Computed values

At the WC level, anti-Ruddlesden-Popper Ca4Sb2O (I4/mmm) (-3% biaxial strain in the (001) plane) shows a calculated band gap of 0.76 eV.

According to GLLB-SC, Ga₄AlAs₅ (Cm) (+2% axial strain in the [010] direction) has an electron effective mass of 0.04 electron masses.

According to MACE-MPA-0+D3(BJ) (machine-learned potential), cubic LaGaO₃ has a longitudinal speed of sound in a polycrystal of 6.771 km/s, a transverse speed of sound in a polycrystal of 3.735 km/s and an elastic Debye temperature of 545.1 K.

According to AM05, VNbO₄ (Cmmm) (+1% (100) biaxial strain) has a density of states within about 0.2 eV of the Fermi level of 0.644 states/eV per atom, a spin polarisation near the Fermi level of 86.95 % and a largest spin moment on one atom of 1.614 μB.

According to DFT-PBEsol, Ba₂Ca₃As₂O₂ (I4/mmm) has a volume of 24.0 Å³ per atom.

According to MACE-MPA-0 (machine-learned potential), PbFe₂TiO₆ (R3) has an elastic constant C44 of 35.86 GPa, a Poisson's ratio (Hill average) of 0.362, a longitudinal speed of sound in a polycrystal of 5.851 km/s, a transverse speed of sound in a polycrystal of 2.720 km/s and an elastic Debye temperature of 397.7 K.

According to GLLB-SC, rock salt NaF (Fm-3m) (remark: doubtful) has a hole mass (harmonic mean over directions) of 3.419 m_e.

According to DFT-PBEsol, Cd₃TeO₆ (P2₁/c) (+1% (001) biaxial strain) has a longest distance from O to its first shell of neighbours of 1.965 Å and a strain normal to the (001) plane of -1.223 %.

According to DFT (LDA), Ni₃O₂ (R-3m) has a density of states within about 0.2 eV of the Fermi level of 0.782 states/eV per atom.

According to WC, BiSbAs2O10 (P-1) (+2% biaxial strain in the (100) plane) has an electron effective mass of 0.78 electron masses.

According to DFT (LDA), HfGeSi2O8 (I-4m2) (remark: doubtful: it includes the strain energy of another functional's geometry) has a formation energy of -2.81 eV per atom.

At the PET-OMat-S (machine-learned potential) level, TiTa2Co9 (P4/mmm) (remark: without LO-TO splitting) shows a highest zone-center phonon of 275 cm⁻¹.

At the PBE+U level, KFeSnO₄ (Pnma) shows a volume of 20.5 Å³ per atom.

At the DFT-PBEsol level, thiospinel CuCo₂S₄ (5 GPa) shows a lowest optical phonon at the zone centre (negative if imaginary) of 139.8 cm⁻¹.

According to vdW-DF-cx, BSnN2Cl (I-4m2) has an electron effective mass of 0.21 electron masses.

According to RPBE, WZr₇N₈ (P-3m1) (remark: doubtful: it includes the strain energy of another functional's geometry) has a formation energy of -1.03 eV per atom.

At the DFT-PBE level, monoclinic BaBiO3 (C2/m) shows a volume of 17.1 Å³ per atom. As measured, BaBiO3 (C2/m) has a volume of 16.42 Å³/atom (diffraction).

According to HSE06@PBE, HfZr3O8 (Amm2) (+2.25% uniaxial strain along [010], other dimensions held) has a calculated smallest direct gap of 6.104 eV.

According to PET-MAD-S 1.6 (machine-learned potential), InAuSb₂ (P3m1) has a lowest optical phonon at the zone centre (negative if imaginary) of 30.99 cm⁻¹.

According to DFT-PBE, Ca₅ZnO₆ (P-3m1) has an electron effective mass of 0.69 electron masses.

According to DFT-PBE, Ga₃P₂As (P3m1) has a density of 4.399 g/cm³, a mean distance to the nearest neighbour of 2.399 Å, a lattice constant a of 3.948 Å, a lattice constant c of 9.675 Å and a mean distance from the Ga site to its 4 nearest neighbours of 2.419 Å.

According to DFT-r2SCAN, a two-dimensional (2D) nanosheet of AlSe (+1.5% uniaxial strain along the shortest lattice vector) has an electron affinity of 3.42 eV.

At the DFT-PBEsol level, LuAlTa₂O₈ (P2) shows a density of 8.562 g/cm³, a mean distance to the nearest neighbour of 1.935 Å, a lattice constant a of 4.731 Å, a lattice constant b of 5.621 Å, a lattice constant c of 5.045 Å and a β of the conventional cell of 90.82 °.

At the PET-OMat-S (machine-learned potential) level, hexagonal MnFeP (P-62m) shows a formation energy of -0.60 eV per atom.